Computed values

Within r2SCAN, interstitial N in Fe6CoSi [P4/mmm] is found to have a N binding energy (one added atom) of -0.60 eV, an effective volume of one added nitrogen atom of 9.0 Å^3 and a Δμ_tot of the cell upon incorporation of a single N atom of 0.11 Bohr magnetons.

MoCeN2 [#62] was studied in r2SCAN (remark: +1.18 eV and +0.75 eV on other faces), where its E_ads(H) − E_ads(OH) (r²SCAN) equals 0.91 eV.

The (1 1 2) surface of CuZr4Ge [#97] was studied in r2SCAN, where its surface energy γ equals 1.82 J/m^2.

The (1 0 0) surface of AlCo2Sc6 [#71] was studied in r2SCAN, where its surface energy γ equals 1.37 J/m^2.

The (212) surface of TiGaAl2 [P4/mmm] was studied in r2SCAN, where its surface energy γ equals 1.19 J/m^2.

AgHgGaS3 [Cm] was studied in r2SCAN, where its ρ equals 5.71 g/cm3, its energy above the lowest-energy combination of other phases equals 38 meV atom⁻¹ and its cohesive energy equals 2.95 eV per atom.

The (2 2 1) surface of Al2Zr3N [#213] was studied in r2SCAN, where its surface energy γ equals 1.84 J/m^2.

Within DD-r2SCANH with spin-orbit coupling, CdBaGeTe4 [#40] is found to have an Eg^dir − Eg (DD-r2SCANH) of 0.18 eV.

Within r2SCAN, Sr6SnO8 [Fm-3m] is found to have a high-frequency dielectric constant ε∞ (r2SCAN) of 3.34.

The (21-31) surface of Zn3Pt2Y [#191] was studied in r2SCAN, where its surface energy γ equals 1.48 J/m^2.

Experimentally, Pr2O3 (P-3m1) has a band gap of 3.9 eV (single crystal, optical absorption edge). A-type Pr2O3 [P-3m1] was studied in HSE06 (remark: 4f levels left out), where its calculated Eg^dir equals 5.54 eV and its calculated band-gap energy (incl. SOC) equals 5.17 eV.

The (11-21) surface of NiPdSi [P-62m] was studied in r2SCAN (remark: on the NiSi side of (11−21), C nearest to Ni, O to Si, at a higher saddle than the lowest, with the bond at 1.22 Å), where its TS energy for CO2 bond scission calculated with the r2SCAN meta-GGA equals 0.35 eV.

Within the study of a defect in HSE06 (with r2SCAN's lattice and size correction), the Ga_{Ca} defect in TTCP (tetracalcium phosphate) is found to have a donor level below the CBM (HSE06) of 2.35 eV, a HSE06 defect acceptor level above the VBM of 3.89 eV and a deepest defect level from the nearest band edge (HSE06) of 2.35 eV.

Ba2CaWO6 [Fm-3m] was studied in PBE0, where its ΔHf equals -2.87 eV per atom.

Within r2SCAN, BeZn4S5 [#119] is found to have a V/N of 18.5 Å³ per atom.

When Cs2S3 (Cmc21) is measured, the density is 3.47 g/cm³. Within r2SCAN+rVV10, dicesium trisulfide [#36] is found to have a ρ of 3.60 g/cm3, an energy above the lowest-energy combination of other phases of -39 meV atom⁻¹ and a cohesive energy of 3.16 eV per atom.

AlCuNi6 [#123] was studied in r2SCAN, where its calculated VBM–CBM gap equals 0.00 eV.

Within r2SCAN+rVV10, the I_{i} defect in Hg4MgTe5 [#119] (remark: may include the filling of a band, with the framework broken) is found to have an I binding energy (one added atom) of -1.17 eV.

As measured, V4O7 (P-1) has a volume of 10.04 Å³/atom (diffraction). Magnéli phase tetravanadium heptoxide was studied in r2SCAN, where its V/N equals 10.0 Å³ per atom.

Ni3CoSi4 [#11] was studied in r2SCAN, where its ρ equals 6.11 g/cm3, its energy above the lowest-energy combination of other phases equals 9 meV atom⁻¹, its cohesive energy equals 5.14 eV per atom and its total density of states (TDOS) at EF equals 0.26 per eV per atom.

Interstitial Si in La2NiGa [P21/m] was studied in r2SCAN, where its Δμ_tot of the cell upon incorporation of a single Si atom equals 0.00 Bohr magnetons.

Within r2SCAN, Pd2SbTe [P-6m2] is found to have a net spin moment of 0.00 μ_B/atom.

Within r2SCAN, ZrGe2O6 [P42/mnm] is found to have an area-weighted mean surface energy from the Wulff construction of 0.60 J/m^2, an area fraction of the dominant facet family in the Wulff shape of 97 %, a flatness of the crystal's equilibrium form of 1, a Wulff shape elongation of 1.3, a degree of sphericity of the equilibrium crystal habit of 0.85 and a formation energy of a 5 nm nanoparticle of -2.293 eV per atom.

Within r2SCAN+rVV10, Cu2BiO4 [#88] is found to have a shear modulus of elasticity of 49 GPa and a Young modulus of 133 GPa.